SnZrS₂Se₂ [P3m1], neutral Sn_Se (next to 3 Sn), 24-atom cell, from the pure elements / rVV10 / energy of formation 1.18 eV
(101̄1) GaAlO₃ surface [R3̄], 16.1 Å film / DFT (PBEsol) / calculated energy band gap 2.71 eV; vs experiment: GaAlO3 (alloy, R-3c): band gap 6.45 eV (film, XPS energy-loss onset)
ZrV₂ [I4₁/amd], Hf_Zr, under -1.2% of biaxial strain in the (001) plane, 12.5% Hf / DFT (LDA) / density of states N(E) averaged over approximately EF ± 0.4 eV 1.747 states/eV per atom
Cd₆SeS₅ [P31m] / PET-OMAD-S (machine-learned potential) / E_f -0.62 eV/atom
RhCo [P6̄m2] / PET-OMat-S (machine-learned potential) / volume 12.7 A^3/atom
ZrTi2N3 [Immm], (001) surface, 13.8 Å film / DFT (PBEsol) / work function 3.39 eV
hafnium zirconate [Pc] / WC (remark: doubtful: it includes the strain energy of another functional's geometry) / alloy formation enthalpy from the P21/c parent compounds HfO₂ and ZrO₂ 0.237 meV atom⁻¹
(112̄0) dimolybdenum nitride surface [R3̄m], 5.8 Å film / DFT (PBE) / average nearest-neighbor distance 2.014 Å / extent of the slab's atomic coordinates along the surface normal 4.511 Å / shortest nearest-neighbor distance 1.951 Å
Al2PAs [R3m], Zn substituting for Al (next to 1 As and 3 P), under -1.2% of biaxial strain in the (0001) plane ({111} on the underlying cubic axes), 1 in 14 / mBJ / calculated widest band gap in the vicinity of the Fermi level 2.005 eV / calculated HOMO-LUMO gap 0.000 eV
WMoSe2Te2 [P-6m2], neutral W vacancy, 24-atom cell, from the pure elements / rev-vdW-DF2 (remark: doubtful) / energy of formation 2.15 eV
CaMgHf2P4 [P4/mmm], neutral Mg-on-Hf antisite, 64-atom cell, from the pure elements / PET-OMAD-S (machine-learned potential) / energy of formation 2.23 eV
Ge₅Si [P2₁], Mn_Si, 1 in 4 / DFT (PBEsol) (remark: doubtful) / substitution energy 1.85 eV
SnGeSi8C10 [P1] / DFT (PBE) / mean interatomic distance between germanium and its 4 nearest neighbouring atoms 1.993 Å
CuInSnO4 [Imma] / DFT (PBEsol) / volume 12.7 A^3/atom
Ge3Si3N8 [P-6], neutral H interstitial, 28-atom cell / DFT (PBEsol) / maximum displacement of a host atom from its unrelaxed position 0.165 Å
B2NP [R3m], (11-20) surface, 8.7 Å film / DFT (PBEsol) / E_vac − E_VBM 4.86 eV
(001) TaMoO₄ surface [P2₁/c], 7.4 Å film / DFT (PBEsol) (remark: doubtful: it includes the strain energy of another functional's geometry) / surface formation energy 1.54 J m⁻²
Zr₃TiN₄ [P4/mmm], C_N (next to 1 Ti and 5 Zr), 1 in 16 / DFT (LDA) (remark: doubtful: it includes the strain energy of another functional's geometry) / substitution energy 2.47 eV
ZnPTe₃ [C2/m], two-dimensional (2D) nanosheet, 2 layers / optB88-vdW / E_vac − E_VBM 5.12 eV
In₃P₂As [I4̄m2] / DFT (PBE) / Voigt–Reuss–Hill shear modulus 28.94 GPa / Hill-averaged Young's modulus 73.86 GPa / elastic tensor component C11 99.89 GPa / elastic tensor component C12 23.48 GPa / elastic tensor component C13 42.11 GPa / elastic tensor component C33 80.02 GPa
NbW₂S₄Se₂ [Cm] / PBE+rVV10L / density of states N(E) averaged over approximately EF ± 0.4 eV 0.310 states/eV per atom
(010) ScIn₂Cu₃O₆ surface [C2/m], 4.9 Å film / r2SCAN+D3(BJ)-ATM (remark: doubtful: it includes the strain energy of another functional's geometry) / surface formation energy 1.25 J m⁻²
Co₂Ni₂SiGe [Pm], Pt_Ni (next to 5 Co, 2 Ge, 3 Ni and 3 Si), 12.5% Pt / DFT (PBE) / density of states N(E) averaged over approximately EF ± 0.4 eV 0.728 states/eV per atom / DOS spin polarization near EF -24.10 % / total spin magnetic moment of the cell 3.777 μB / highest spin magnetic moment among all atomic sites 0.597 μB
MgP₂Mo₂O₁₀ [P1], neutral V_Mo (site 2 of 2), 30-atom cell / DFT (PBE) / mean outward displacement of first-shell atoms from the defect site 0.162 Å / maximum displacement of a host atom from its unrelaxed position 1.937 Å
alpha-MoCl3 [C2/m], sheet, 1 layer / HSE06@PBE (remark: doubtful: the step to a band edge, which was taken from another method's bands, may not hold here) / E_vac − E_VBM 5.91 eV
K₂Au₂GeSe₄, thin film exposing the (010) face, about 10 Å thick (on the ordered crystal's own axes), with Te for the outermost Se / DFT (PBE) / average nearest-neighbor distance 2.657 Å / thickness between the outermost atoms 10.33 Å / nearest-neighbour distance from a substitution site to the rest of the slab 2.584 Å
LaHg₂ [P6/mmm] / r2SCAN+D4 / density of states N(E) averaged over approximately EF ± 0.2 eV 0.654 states/eV per atom / average Fermi velocity 5.806 10⁵ m/s
TiCrC2 [R-3m], (11-20) surface, 7.3 Å film / PET-OMat-S (machine-learned potential) / surface formation energy 2.51 J m⁻²
(112̄0) Cu₂InAlO₄ surface [P3̄m1], 7.7 Å film / SevenNet-0 (machine-learned potential) / surface formation energy 0.59 J m⁻²
TiSi2 [Immm], (010) surface, 11.9 Å film / DFT (PBE) / surface formation energy 1.79 J m⁻²
HfZrGe2O8 [Pm] / MACE-MPA-0 (machine-learned potential) / highest Γ-point phonon frequency of the simulation cell 932.9 cm⁻¹ / alloy formation enthalpy from the Pmn21 parent compounds HfGeO₄ and ZrGeO₄ 1.547 meV atom⁻¹
Sc₂CuAl [Fm3̄m] / DFT (PBEsol) / density of states N(E) averaged over approximately EF ± 0.4 eV 0.799 states/eV per atom